Simulation summary

QSGW predicts that o-SiP (on the r2SCAN+rVV10 structure) has a calculated direct gap Eg^dir of 2.46 eV. Experimentally, it has a band gap of 1.71 eV. GGA-PBEsol predicts that orthorhombic Cr3C2 has an a-axis length of 5.422 Å, a unit-cell edge length b of 2.761 Å and a length of lattice vector c of 11.352 Å. In experiments on it, a = 5.533, b = 2.829, c = 11.472 Å (diffraction, on the paper's own axes). revPBE+D3 gives Tl6SI4 in P4/mnc, #128 a formation energy of -0.58 eV/atom. Experiment gives it a formation enthalpy of -595.1 kJ/mol, or -0.5607 eV/atom (298 K, EMF). vdW-DF2 gives PbVO2(SeO3)F in Pbca, #61 a calculated direct gap Eg^dir of 2.65 eV. LAK gives Sm4GaSbS9 in Aea2, #41 a volume per atom of 24.0 Å^3/atom. In the lab, it shows a volume of 22.52 Å³/atom (293 K, diffraction). OFR2 predicts that Ni2HfGa in Fm-3m has a formation energy of -0.55 eV/atom. HSE predicts that K2ZnSn2Se6 in P4/ncc, #130 has a calculated direct gap Eg^dir of 2.65 eV. revTPSS predicts that rutile MgF2 in P42/mnm, #136 has an a-axis length of 4.655 Å and a length of lattice vector c of 3.067 Å. Measurements on MgF2 (P42/mnm) find a = 4.623, c = 3.052 Å (tetragonal, 298 K). CAM-B3LYP predicts that layered LiCoO2 in R-3m, #166 (on the r2SCAN+U structure) has a calculated direct gap Eg^dir of 7.77 eV. r²SCAN+D4 predicts that RuO2 in Pa-3, #205 (remark: in its own antiferromagnetic order) has a magnetization M of 0.00 μ_B/atom. rev-vdW-DF2 gives C14 LaOs2 a magnetization M of 0.00 μ_B/atom. SCAN predicts that Cu3SbSe3 in Pnma has an a-axis length of 7.983 Å, a unit-cell edge length b of 10.610 Å and a length of lattice vector c of 6.791 Å. Experimentally, Cu3SbSe3 (Pnma) has a = 7.987, b = 10.614, c = 6.837 Å (diffraction, on the paper's own axes). r²SCAN predicts that Tl2CeP2S7 in P21/c, #14 has a formation energy of -0.91 eV/atom. GGA-PBE predicts that rock-salt NaCl in Fm-3m has a formation energy of -1.85 eV/atom. Measurements on it find a formation enthalpy of -411 kJ/mol (298 K, thermochemical table). r²SCAN gives HoMnO3 in P63cm a volume per atom of 12.2 Å^3/atom. In experiments on it, the volume is 12.43 Å³/atom (diffraction). r²SCANh gives baghdadite (Ca3ZrSi2O9) (remark: of the electrons alone, at long wavelengths) a refractive index n of 1.74 and a birefringence of 0.0266. In the lab, it shows a refractive index of 1.652 (baghdadite, at 589 nm, least principal value). BLYP predicts that monazite NdPO4 has a formation energy of -3.00 eV/atom. When it is measured, the formation enthalpy is -1965 kJ/mol (monazite, powder, 298.15 K, high temperature drop solution calorimetry). GGA-PBE predicts that tetragonal Fe2B has a formation energy of -0.31 eV/atom. Experimentally, Fe2B (I4/mcm) has a formation enthalpy of -71.2 kJ/mol, or -0.246 eV/atom (tetragonal). optB86b-vdW predicts that IrSi3 in P63mc has a volume per atom of 15.7 Å^3/atom. When IrSi3 (P63mc) is measured, the volume is 13.57 Å³/atom (diffraction). SCAN gives CaI2 in P-3m1 a volume per atom of 42.0 Å^3/atom. DFT-LDA gives GdCd4O(BO3)3 in Cm a formation energy of -2.26 eV/atom. vdW-DF3-opt2 predicts that CdI2-type VCl2 in P-3m1, #164 has a volume per atom of 20.1 Å^3/atom. vdW-DF-cx predicts that B1 PbTe has an ωTO(Γ) of 46.5 cm-1. In experiments on PbTe (Fm-3m), the zone-centre TO phonon is 31 cm⁻¹ (NaCl structure). r²SCAN+D4 predicts that LiMgPO4 in Pnma has an ε(0) of 7.0. Measurements on it find a static permittivity of 6.4 (ceramic, sintered at 950 °C).